{"formula": "Hf4CN3", "sg": "#221", "xc": "r2SCAN meta-GGA", "N(E) within ~0.2 eV of EF [states/eV per atom]": 0.258}
{"formula": "PbZnTe2", "sg": "P-4m2", "xc": "rSCAN", "remark": "doubtful", "directional harmonic mean hole mass ⟨1/mh*⟩⁻¹ [m_e]": 0.399}
{"formula": "ordered Mg0.375Zn0.625O", "sg": "#6", "case": "+1% uniaxial deformation along [001]", "xc": "rigid-ion Morse (force field)", "volume [Å³/atom]": 11.8}
{"formula": "Fe3Al", "sg": "Pm-3m", "case": "at 12 GPa", "xc": "revTPSS", "N(E) within ~0.2 eV of EF [states/eV per atom]": 0.564, "avg. Fermi velocity vF [10⁵ m/s]": 2.977, "degree of spin polarisation around EF [%]": -10.40, "largest on-site spin moment [μ_B]": 2.238, "lab value": "Fe3Al (D03, Fm-3m) at ambient pressure: ordered moment = 1.46 μB (for Fe, Fe1 site)"}
{"formula": "ordered Ba0.5Ca0.5ZrO3", "sg": "#44", "xc": "HSE06@PBE", "computed lowest direct bandgap [eV]": 5.643}
{"formula": "Sr2HfSnO6", "sg": "#12", "xc": "AM05", "volume [Å³/atom]": 13.4}
{"formula": "Ga2AlP2Sb", "sg": "P3m1", "xc": "GGA-PBEsol", "lowest optical-branch frequency at the BZ center (negative for an imaginary mode) [cm^-1]": 52.97}
{"formula": "La2ZnSnO6", "sg": "#225", "xc": "GGA-PBEsol", "volume [Å³/atom]": 12.8}
{"formula": "Ca2TiCrO6", "sg": "#123", "xc": "WC", "electronic DOS g(EF) [states/eV per atom]": 0.309, "degree of spin polarisation around EF [%]": 98.64, "largest on-site spin moment [μ_B]": 1.763}
{"formula": "Ti2WSi2Ge4", "sg": "C2", "case": "+1.6% uniaxial strain along [010]", "xc": "MACE-MPA-0 (machine-learned potential)", "E(ε) − E(0) [meV per atom]": 2.714, "uniaxial stress (tension positive) [GPa]": 3.505}
{"formula": "HfTaSe4", "sg": "#12", "case": "biaxial ε∥ = -2%, (001) plane", "xc": "PBE+D3(BJ)", "N(E) within ~0.2 eV of EF [states/eV per atom]": 0.347, "E(ε) − E(0) [meV per atom]": 5.574, "average in-plane stress (tensile positive) [GPa]": -2.072}
{"formula": "Au", "sg": "Fm-3m", "xc": "RPBE", "bulk modulus [GPa]": 151, "lab value": "bulk modulus = 173.2 GPa (298 K, isothermal)"}
{"formula": "Zr2CN", "sg": "#166", "xc": "rSCAN", "N(E) within ~0.2 eV of EF [states/eV per atom]": 0.252}
{"formula": "hcp metallic silver", "case": "biaxial ε∥ = -1.2%, (10-10) plane", "xc": "optB88-vdW", "lowest optical-branch frequency at the BZ center (negative for an imaginary mode) [cm^-1]": 67.52}
{"formula": "magnesium germanium nitride (MgGeN2)", "sg": "#166", "xc": "GGA-PBE", "remark": "without LO-TO splitting", "highest Γ-point phonon frequency [cm^-1]": 919}
{"formula": "ordered In1.5Al0.5O3", "sg": "#146", "case": "[1-100], [0001] shear strain component = +5.4%", "xc": "GGA-PBE", "mean NN distance [Å]": 2.008, "minimum distance from In to its nearest neighbors [Å]": 2.108, "maximum distance from In to its first-shell neighbors [Å]": 2.399}
{"formula": "Ba2CuB2O6", "sg": "R-3m", "case": "at 12 GPa", "xc": "GGA-PBE", "lattice constant a [Å]": 5.300, "cell length c [Å]": 15.63, "crystallographic density Dx [g/cm3]": 5.971, "mean NN distance [Å]": 1.685}
{"formula": "L10 CoPd", "case": "non-spin-polarized", "xc": "GGA-PBE", "lattice constant a [Å]": 2.674, "cell length c [Å]": 3.618, "crystallographic density Dx [g/cm3]": 10.62, "mean NN distance [Å]": 2.617}
{"formula": "ordered Si0.5Ge0.5", "sg": "#11", "case": "biaxial ε∥ = -1.2%, (001) plane", "xc": "GGA-PBE", "computed band gap [eV]": 0.37, "lab value": "Si0.5Ge0.5 (alloy, amorphous): optical gap = 1.43 eV (film, hydrogenated a-Si,Ge:H, about 50 at.% Ge, magnetron sputtered, Tauc plot)"}
{"formula": "ZrSi3O8", "sg": "#115", "case": "at a pressure of 12 GPa", "xc": "rigid-ion Morse (force field)", "volume [Å³/atom]": 10.0}
{"formula": "RuIrO3", "sg": "R3c", "xc": "GGA-PBE", "crystallographic density Dx [g/cm3]": 10.33, "mean NN distance [Å]": 2.058, "lattice constant a [Å]": 5.350, "cell length c [Å]": 13.28, "mean distance between the iridium site and the 6 closest atoms [Å]": 2.088}
{"formula": "wurtzite gallium monophosphide", "sg": "#186", "case": "biaxial ε∥ = +2%, (0001) plane", "xc": "HSE06@PBE", "computed lowest direct bandgap [eV]": 1.667, "lab value": "GaP (P63mc): band gap = 2.19 eV (nanostructure, film, 10 K, photoluminescence excitation)"}
{"formula": "4H-germanium", "xc": "GGA-PBE", "bulk modulus [GPa]": 60, "lab value": "Ge (Fd-3m): bulk modulus = 77 GPa (298 K)"}
{"formula": "α-trisilicon tetranitride", "xc": "PET-MAD-S 1.6 (machine-learned potential)", "arithmetic mean of the Voigt and Reuss shear moduli [GPa]": 137.8, "VRH-averaged elastic modulus E [GPa]": 343.3, "elastic stiffness constant C11 [GPa]": 407.4, "elastic stiffness constant C12 [GPa]": 134.4, "elastic stiffness constant C13 [GPa]": 122.3, "elastic stiffness constant C33 [GPa]": 449.0, "lab value": "Young's modulus = 310 GPa (α, ceramic); Si3N4 (phase not stated): shear modulus = 123 GPa (ceramic, hot-pressed)"}
{"formula": "ordered MoS1.5Te0.5", "sg": "#164", "case": "5% unlike-species pairs, P3m1 ordering", "xc": "DFT-LDA", "remark": "doubtful: it includes the strain energy of another functional's geometry", "E_rel (reference: P3m1 ordering, 14% unlike pairs) [meV per atom]": 6.003}
{"formula": "natroxalate (NaCO2)", "xc": "HSE06@PBE", "computed lowest direct bandgap [eV]": 5.253}
{"formula": "ThB12", "sg": "Fm-3m", "case": "at 5 GPa", "xc": "GGA-PBEsol", "lowest optical-branch frequency at the BZ center (negative for an imaginary mode) [cm^-1]": 260.2}
{"formula": "InAuO", "sg": "Cmme", "xc": "MS2", "N(E) within ~0.4 eV of EF [states/eV per atom]": 0.132}
{"formula": "Fe3SSe2", "sg": "#129", "case": "biaxial ε∥ = -0.8%, (001) plane", "xc": "rev-vdW-DF2", "N(E) within ~0.4 eV of EF [states/eV per atom]": 0.735, "degree of spin polarisation around EF [%]": -1.67, "largest on-site spin moment [μ_B]": 0.068, "E(ε) − E(0) [meV per atom]": 1.415, "average in-plane stress (tensile positive) [GPa]": -1.443}
{"formula": "Cs6Mn2O5", "sg": "P42/mnm", "xc": "PBE+U", "largest on-site spin moment [μ_B]": 4.430}
{"formula": "ordered GeS0.5Se0.5", "case": "freestanding sheet", "xc": "GGA-PBE", "remark": "doubtful", "CBM effective mass [m_e]": 0.31}
{"formula": "rutile tin(IV) oxide", "case": "starting from the Imma phase", "xc": "MACE-MPA-0 (machine-learned potential)", "arithmetic mean of the Voigt and Reuss shear moduli [GPa]": 84.55, "VRH-averaged elastic modulus E [GPa]": 218.2, "elastic stiffness constant C11 [GPa]": 218.8, "elastic stiffness constant C12 [GPa]": 139.3, "elastic stiffness constant C13 [GPa]": 130.1, "elastic stiffness constant C33 [GPa]": 355.1, "lab value": "shear modulus = 98 GPa (polycrystal, 293 K), Young's modulus = 262 GPa (single crystal, Voigt-Reuss-Hill average of ultrasonic elastic constants), C11 = 261.7 GPa (cassiterite (rutile structure), 298 K), C12 = 177.2 GPa (cassiterite (rutile structure), 298 K), C13 = 156 GPa (single crystal, ultrasonic pulse superposition), C33 = 449 GPa (single crystal, ultrasonic pulse superposition)"}